Computed values

A freestanding sheet of HfSTe (P3m1) (3 ML) was studied in DFT-LDA, where its density of states within about 0.2 eV of the Fermi level equals 0.230 states/eV per atom. In the lab, SrZrO3 (Pnma) shows a volume of 13.79 Å³/atom (diffraction). Within SevenNet-l3i5 (machine-learned potential), orthorhombic strontium zirconate (Pnma) is found to have a volume of 14 Å³/atom.